In the lab, PbO (P4/nmm) shows a formation enthalpy of -219 kJ/mol, or -1.135 eV/atom (litharge, 298 K). PbO (space group P4/nmm) was studied in DFT-r2SCAN, where its formation energy equals -1.2 eV/atom. Experimentally, V5O9 (P-1) has a formation enthalpy of -2.5025 eV/atom (298 K). Within DFT-r2SCAN, Magnéli phase V$_{5}$O$_{9}$ is found to have a formation energy of -2.7 eV/atom. Within vdW-DF2, Magnéli phase W$_{10}$O$_{29}$ is found to have a net magnetic moment of 0.0 μB/atom. K$_{2}$Zn(CN)$_{4}$ (space group Fd-3m) was studied in vdW-DF-cx, where its isotropic shear modulus equals 4.10 GPa, its isotropic Young's modulus equals 11.4 GPa, its isotropic Poisson's ratio equals 0.388, its elastic constant C11 equals 24.1 GPa, its elastic constant C12 equals 13.4 GPa and its elastic constant C13 equals 13.4 GPa. As measured, Tl6SI4 (P4/mnc) has a volume of 36.69 Å³/atom (293 K, diffraction). Within revPBE, Tl$_{6}$SI$_{4}$ (space group P4/mnc) (remark: it relaxed far from the starting structure) is found to have a volume of 48 Å³/atom. Within rev-vdW-DF2, LaTe$_{3}$ (space group Cmcm) is found to have a volume of 32 Å³/atom. When Zr5Pb3 (P63/mcm) is measured, the formation enthalpy is -404 kJ/mol, or -0.524 eV per atom (give or take 0.032, by direct synthesis calorimetry). Zr$_{5}$Pb$_{3}$ (space group P6$_{3}$/mcm) was studied in RPBE, where its formation energy equals -0.2 eV/atom. Within DFT-PBE, Ni$_{2}$SiO$_{4}$ (space group Fd-3m) (remark: in its own antiferromagnetic order) is found to have a net magnetic moment of 0.0 μB/atom. In the lab, CeB6 (Pm-3m) shows a C11 of 508 GPa (CsCl-type) and a C12 of 16 GPa (experiment of Lüthi et al. 1984). Within DFT (LDA), CeB$_{6}$ (space group Pm-3m) is found to have an isotropic shear modulus of 128 GPa, an isotropic Young's modulus of 314 GPa, an isotropic Poisson's ratio of 0.222, an elastic constant C11 of 525 GPa, an elastic constant C12 of 19.6 GPa and an elastic constant C13 of 19.6 GPa. Experimentally, MnP4 (monoclinic 8-layer (8L), C2/c) has a band gap of 0.28 eV (single crystal, thermal gap, twice the resistivity activation energy, resistivity vs temperature). 2-MnP$_{4}$ (space group P-1) was studied in PBE+D3, where its calculated least direct gap equals 0.63 eV. spinel Sn$_{3}$N$_{4}$ (space group Fd-3m) was studied in DFT-r2SCAN, where its volume equals 13 Å³/atom. In experiments on Sc (P63/mmc), the C33 is 107 GPa (295 K, measured values compiled by Hearmon), the C44 is 27.2 GPa (α, close-packed hexagonal, single crystal, 300 K) and the C66 is 29.8 GPa (hcp, 300 K). alpha-Sc was studied in optB86b-vdW, where its elastic constant C33 equals 106 GPa, its elastic constant C44 equals 31.5 GPa and its elastic constant C66 equals 33.2 GPa. In experiments on SrMg3SiN4 (I41/a), the volume is 12.40 Å³/atom (293 K, diffraction). SrMg3SiN4 (space group I41/a) was studied in optB88-vdW, where its volume equals 13 Å³/atom. In experiments on Ca12Al14O33 (I-43d), the band gap is 6.5 eV (undoped insulator, to cage conduction band). Ca$_{12}$Al$_{14}$O$_{33}$ (space group I-4) (based on the r2SCAN crystal structure) was studied in G0W0 from HSE06, where its calculated least direct gap equals 4.31 eV. In the lab, PbWO4 (I41/a) shows a band gap of 3.9 eV (scheelite). Within DD-RSH-CAM with spin-orbit coupling, tetragonal PbWO$_{4}$ (based on the r2SCAN crystal structure) is found to have a calculated band gap of 5.1 eV. When HoVO4 (I41/amd) is measured, the band gap is 3.79 eV (optical absorption). zircon-type HoVO$_{4}$ was studied in HSEsol (remark: 4f levels left out), where its calculated least direct gap equals 4.57 eV. Measurements on MnSi (P213) find a = 4.558 Å (B20, powder, 298 K, XRD Rietveld refinement). FeSi-type MnSi was studied in DFT (LDA), where its lattice constant a equals 4.429 Å. When Ge (Fd-3m) is measured, the highest zone-centre phonon is 300.7 cm⁻¹ (diamond, single crystal, 298 K, Raman scattering). diamond-cubic Ge (space group Fd-3m) was studied in r²SCAN+D4 (remark: without LO-TO splitting), where its highest zone-center phonon frequency equals 300 cm-1. Within revPBE+D3, permingeatite (Cu$_{3}$SbSe$_{4}$) is found to have an elastic constant C33 of 83.7 GPa, an elastic constant C44 of 28.1 GPa and an elastic constant C66 of 25.3 GPa. B2 ScAl was studied in r²SCAN+D4, where its volume equals 19 Å³/atom. Experimentally, Bi2O2(SeO3) (Aem2) has a volume of 15.91 Å³/atom (293 K, diffraction). alpha-Bi2O2(SeO3) (space group Aem2) was studied in DFT-PBEsol, where its volume equals 16 Å³/atom. Within r²SCAN0, Cd$_{4}$As$_{2}$Br$_{3}$ (space group Pa-3) is found to have a calculated least direct gap of 2.75 eV. Experimentally, SnS2 (P-3m1) has a formation enthalpy of -154 kJ/mol (298 K). Within r²SCANh, berndtite (SnS$_{2}$) (space group P-3m1) is found to have a formation energy of -0.5 eV/atom. In the lab, MnSn2 (I4/mcm) shows a volume of 20.13 Å³/atom (diffraction). MnSn$_{2}$ (space group I4/mcm) was studied in DFT (LDA), where its volume equals 18 Å³/atom.